Computed values

We ran rVV10 on HfZrTiSe₆ (P312, No. 149) (under 1.5 GPa pressure) (remark: without LO-TO splitting) and found that its highest optical phonon frequency at Γ is 248 cm-1.
We ran PET-OMat-S (machine-learned potential) on InAl₄P₄Sb (R3m, No. 160) (under uniaxial strain of +3% in the [112̄0] direction) (remark: without LO-TO splitting) and found that its highest optical phonon frequency at Γ is 437 cm-1.
We ran HSE06+D3 on Br2ICl (C2/m) (+3% biaxial strain in the (001) plane, other dimensions held) (remark: without LO-TO splitting) and found that its highest optical phonon frequency at Γ is 277 cm-1.
We ran DFT-LDA on TiAg₂ (P4/nmm, No. 129) (remark: without LO-TO splitting) and found that its highest optical phonon frequency at Γ is 311 cm-1.
When Al₅P₂AsSb₂ (R3m, No. 160) (ε_biax = -1% in the (0001) plane) is calculated with PET-OMat-S (machine-learned potential) (remark: without LO-TO splitting), the highest optical phonon frequency at Γ is 428 cm-1.
In experiments on unstrained InSe (P63/mmc), the highest zone-centre phonon is 227 cm⁻¹ (micro-Raman at room temperature). When beta-indium monoselenide (under uniaxial strain of +0.5% in the [112̄0] direction) is calculated with r2SCAN+D3(BJ) (remark: without LO-TO splitting), the highest optical phonon frequency at Γ is 228 cm-1.
When PtNiSi (P4/nmm, No. 129) is calculated with HSE06 hybrid DFT (remark: without LO-TO splitting), the highest optical phonon frequency at Γ is 463 cm-1.
When wurtz-stannite Ag₂CdSiS₄ is calculated with r2SCAN meta-GGA (remark: without LO-TO splitting), the highest optical phonon frequency at Γ is 520 cm-1.
We ran DFT (PBEsol) on SrLaAgSeTe₂ (Cmcm, No. 63) (remark: without LO-TO splitting) and found that its highest optical phonon frequency at Γ is 155 cm-1.
When MgTaCo₂ (P4/mmm, No. 123) (ε_biax = -0.8% in the (001) plane) is calculated with DFT (PBEsol) (remark: without LO-TO splitting), the highest optical phonon frequency at Γ is 309 cm-1.
We ran DFT (PBEsol) on BaVN₃ (Cmcm, No. 63) (remark: without LO-TO splitting) and found that its highest optical phonon frequency at Γ is 1196 cm-1.
When MoTaNb₂W₄ (C2/m, No. 12) is calculated with DFT (PBEsol) (remark: without LO-TO splitting), the highest optical phonon frequency at Γ is 281 cm-1.
We ran r2SCAN meta-GGA on inverse Heusler Fe2CoSi (F-43m) (remark: without LO-TO splitting) and found that its highest optical phonon frequency at Γ is 344 cm-1.
We ran DFT-LDA on ScSnTe (P4/nmm, No. 129) (ε_biax = +0.5% in the (001) plane) (remark: without LO-TO splitting) and found that its highest optical phonon frequency at Γ is 202 cm-1.
When N2 (Pa-3) is measured, the highest zone-centre phonon is 2328 cm⁻¹ (Raman). We ran r2SCAN+D3(BJ) on N (P63/mmc) (remark: without LO-TO splitting) and found that its highest optical phonon frequency at Γ is 2498 cm-1.
We ran PET-OMat-S (machine-learned potential) on Cd₂Hg₃S₃Se₂ (Imm2, No. 44) (+2.4% (001) biaxial strain, out-of-plane dimension fixed) (remark: without LO-TO splitting) and found that its highest optical phonon frequency at Γ is 227 cm-1.
We ran r2SCAN meta-GGA on NiCuTe (F4̄3m, No. 216) (ε_biax = -1% in the (001) plane) (remark: without LO-TO splitting) and found that its highest optical phonon frequency at Γ is 221 cm-1.
When In2GeO (R-3m) is calculated with MACE-MPA-0 (machine-learned potential) (remark: without LO-TO splitting), the highest optical phonon frequency at Γ is 483 cm-1.
We ran SevenNet-l3i5 (machine-learned potential) on Ti₅In (P6̄2m, No. 189) (ε_biax = +1% in the (0001) plane) (remark: without LO-TO splitting) and found that its highest optical phonon frequency at Γ is 195 cm-1.
When WC-type niobium nitride (P6̄m2, No. 187) (shear strain of +2.4% between the [112̄0] and [0001] directions) is calculated with r2SCAN meta-GGA (remark: without LO-TO splitting), the highest optical phonon frequency at Γ is 556 cm-1.
When CaRhAl₄Si₂ (P4/mmm, No. 123) is calculated with PET-OMAD-S (machine-learned potential) (remark: without LO-TO splitting), the highest optical phonon frequency at Γ is 448 cm-1.
When Ge3Si5 (R3m) (+1.6% uniaxial strain along [0001], other dimensions held) is calculated with HSE06 hybrid DFT (remark: without LO-TO splitting), the highest optical phonon frequency at Γ is 497 cm-1.
We ran rVV10 on Ag2WTe4 (I-42m) (remark: without LO-TO splitting) and found that its highest optical phonon frequency at Γ is 215 cm-1.
Experimentally, unstrained InAs (F-43m) has a highest zone-centre phonon of 216.3 cm⁻¹ (Raman line scan). We ran HSE06 hybrid DFT on rock-salt InAs (Fm-3m) (+2% biaxial strain in the (001) plane) (remark: without LO-TO splitting) and found that its highest optical phonon frequency at Γ is 129 cm-1.
When Co5As (Cmmm) is calculated with DFT (PBEsol) (remark: without LO-TO splitting), the highest optical phonon frequency at Γ is 293 cm-1.
When BeCd₃S₂Se₂ (R3m, No. 160) (+1% (101̄0) biaxial strain, out-of-plane dimension fixed) is calculated with r2SCAN meta-GGA (remark: without LO-TO splitting), the highest optical phonon frequency at Γ is 580 cm-1.
We ran HSE06 hybrid DFT on Cu5AgSi (P4/mmm) (remark: without LO-TO splitting) and found that its highest optical phonon frequency at Γ is 335 cm-1.
When Ni₂Ge (dinickel germanide) (P6₃/mmc, No. 194) (ε_biax = -2% in the (0001) plane) is calculated with DFT (PBEsol) (remark: without LO-TO splitting), the highest optical phonon frequency at Γ is 333 cm-1.
Experimentally, CuInS2 (I-42d) at ambient pressure has a highest zone-centre phonon of 328 cm⁻¹ (infrared spectroscopy). We ran r2SCAN meta-GGA on chalcopyrite CuInS2 (I-42d) (at 3 GPa) (remark: without LO-TO splitting) and found that its highest optical phonon frequency at Γ is 338 cm-1.
When Be₂Zn₃S₄Se (I4̄m2, No. 119) is calculated with r2SCAN+D4 (remark: without LO-TO splitting), the highest optical phonon frequency at Γ is 599 cm-1.
We ran MACE-MPA-0 (machine-learned potential) on CaPdO₃ (C2/m, No. 12) (remark: without LO-TO splitting) and found that its highest optical phonon frequency at Γ is 589 cm-1.
When Cu₄Mg₂SiGeS₈ (Pm, No. 6) is calculated with HSE06 hybrid DFT (remark: without LO-TO splitting), the highest optical phonon frequency at Γ is 519 cm-1.